{"compound": "zircon-type lutetium phosphate", "space_group": "I4₁/amd, No. 141", "experiment": "formation enthalpy = -1956 kJ/mol (powder, 298.15 K, oxide-melt solution calorimetry)", "method": "DFT (LDA)", "formation energy [eV/atom]": -3.3}
{"compound": "L12 SnPt₃", "system": "+1% biaxial strain in the (111) plane", "method": "hybrid DFT (HSE06)", "lowest optical phonon at the zone centre (negative if imaginary) [cm⁻¹]": 87.70}